Computed values

ZnPt2La2 in #71; r2SCAN; minimum optical phonon frequency ω_min at the Γ point (imaginary modes negative) 71.47 cm⁻¹
ordered AlSb0.2As0.8 in #71; SCAN; calculated bandgap energy 0.00 eV
MoNbGe2 in #44; PBEsol; ν_VRH 0.324; polycrystalline longitudinal sound velocity 5.685 km s⁻¹; v_t (polycrystal) 2.901 km s⁻¹; θ_D^el 379.1 K
GaIn3ScN5 in #160; r2SCAN; m_e* 0.13 mₑ
TaTi2W3 in Amm2; PBEsol; bulk modulus B 218 GPa
PdNi2Ga in P4/mmm, -1.6% biaxial strain in the (110) plane; PBEsol; electronic DOS in a window of about ±0.2 eV centered on the Fermi energy 0.917 states/eV per atom; mean carrier speed at the Fermi energy 2.581 10⁵ m/s; spin polarisation in the vicinity of the Fermi level -36.72 %; maximum atom-resolved spin moment 0.321 μB; energy relative to the unstrained structure 6.841 meV atom⁻¹; direction-averaged in-plane stress σ_ip (positive for tension) -5.561 GPa
FeLa2KO6 in #148; HSE06; maximum atom-resolved spin moment 2.844 μB
La3NOS2 in C2/m; PBEsol; formation energy from the elements -2.41 eV per atom
Ga3InSb2As2 in #160; LDA; electronic DOS in a window of about ±0.2 eV centered on the Fermi energy 0.034 states/eV per atom
ZrCoNiSi2 in I-4m2; SevenNet-0 (machine-learned potential); formation energy from the elements -0.82 eV per atom
RbGeH3 in P21/m; r2SCAN; V/N 18.9 A^3/atom
Cu2RhMg3 in #123; r2SCAN+SOC; electronic DOS in a window of about ±0.2 eV centered on the Fermi energy 0.317 states/eV per atom
CuRu2Ti3 in #123; r2SCAN; V/N 14.4 A^3/atom
GaAsO4 in #216; PBEsol (remark: without LO-TO splitting); highest-frequency Γ mode without LO–TO splitting 1055 cm⁻¹
MgNa2KH5 in #71; TASK; orientationally averaged effective hole mass (harmonic average) 1.268 mₑ
ZnRuY2 in #123; LDA; calculated bandgap energy 0.00 eV
HfO2 in #29; G0W0+BSE; exciton binding energy (lowest direct state) 0.577 eV; photon energy of the first optically allowed exciton resonance 5.878 eV; n_BSE(589 nm) 2.236; vs observed: HfO2 (phase not stated): refractive index = 1.95 (infrared)
TiS2 in Pbca; HSE06; calculated bandgap energy 1.19 eV; vs observed: TiS2 (C6 (CdI2 type), P-3m1): optical gap = 0.7 eV (298 K, near-stoichiometric, slightly Ti-rich)
GaCuNi2 in #139; PET-OMat-S (machine-learned potential); minimum optical phonon frequency ω_min at the Γ point (imaginary modes negative) 180.7 cm⁻¹
Al2NaS3I in #8; r2SCAN; average distance from the Na site to its 4 nearest neighbors 2.888 Å
TaCu2Al in P4/mmm; LAK; V/N 14.6 A^3/atom
PdCs2F6 in #164; vdW-DF2; V/N 19.4 A^3/atom; vs observed: PdCs2F6 (Fm-3m): volume = 20.25 Å³/atom (diffraction)
Hf2C in #162, constrained to the Ta2C lattice; rSCAN; electronic DOS in a window of about ±0.2 eV centered on the Fermi energy 0.814 states/eV per atom
Tl2Al2SSe3 in #156, under biaxial strain of -2% in the (0001) plane; r2SCAN (remark: without LO-TO splitting); highest-frequency Γ mode without LO–TO splitting 408 cm⁻¹